Calculated properties

crystal  symmetry  case  functional  remark  result  observed
HfZrNi2Ge2  Pmn21, orthorhombic  -  PET-OMat-S (machine-learned potential)  -  polycrystalline transverse sound velocity 2.524 km s⁻¹; Debye temperature (elastic) 337.3 K  -
SrRuCoO6  P312, trigonal  neutral interstitial fluorine (F_i), pure-element reservoirs, 27-atom supercell  DFT-r2SCAN  doubtful  E_form -0.45 eV  -
V4MoMn5(110) surface  P4/mmm, tetragonal  d_slab = 8.1 Å  DFT-PBEsol  -  work function Φ 4.80 eV  -
Li2RuBr6  P-31m, trigonal  -  SCAN+rVV10  -  net magnetization 0.22 μB/atom  -
RuCoNi2  P-6m2, hexagonal  -  DFT-PBEsol  -  net magnetization 0.66 μB/atom  -
Ta5Al3  Fmmm, orthorhombic  neutral interstitial boron (B_i), in the aluminum-rich limit, using a cell of 32 atoms  SCAN  doubtful: it includes the strain energy of another functional's geometry  E_form 0.13 eV  -
HfTi2Se  -  film with its surfaces parallel to the (110) planes, ~10 Å thick, indexed on the ordered crystal's axes, outermost Ti replaced by Mn  DFT-PBEsol  -  work function Φ 4.08 eV  -
RbLiH2Cl4  I222, orthorhombic  -  revM06  -  mean atomic volume 22.6 Å³ per atom  -
K5H4F  Immm  Cl substituting for F, 1 in 5  DFT-HSE06  -  calculated maximum gap around the Fermi energy 4.713 eV; calculated E_gap (HOMO-LUMO) 4.713 eV  -
beta-copper(I) iodide  P-3m1, trigonal  tellurium-on-iodine substitution (Te_I), sublattice concentration 1/18  r²SCAN+D3(BJ)  -  calculated maximum gap around the Fermi energy 1.891 eV; calculated E_gap (HOMO-LUMO) 0.000 eV  undoped CuI (F-43m): band gap = 2.95 eV
LiBC  P63/mmc  -  DFT-r2SCAN  -  heat of formation -0.51 eV/atom  -
CaPd4Au8  C2/m, monoclinic  neutral interstitial oxygen (O_i), 26-site supercell  DFT-r2SCAN  doubtful  average DOS within approximately ±0.4 eV of the Fermi level 0.353 states/eV per atom  -
BaGeAs2  I-42d, tetragonal  -  DFT-r2SCAN  -  m_e* 0.33 m0  -
Sn2MnTe4  C2/m  -  MACE-MPA-0 (machine-learned potential)  -  G_VRH 9.92 GPa; Hill-averaged Young's modulus 26.81 GPa; isotropic Poisson ratio (VRH) 0.352; v_L (polycrystal) 2.654 km s⁻¹; polycrystalline transverse sound velocity 1.269 km s⁻¹; Debye temperature (elastic) 135.4 K  -
Fe9AlGa2  P-3m1  -  DFT-r2SCAN  -  mean atomic volume 12.1 Å³ per atom  -
HfPdAgIn  F-43m, cubic  silicon-on-indium substitution (Si_In), sublattice concentration 1/8  r²SCAN+SOC  -  average DOS within approximately ±0.4 eV of the Fermi level 0.342 states/eV per atom  -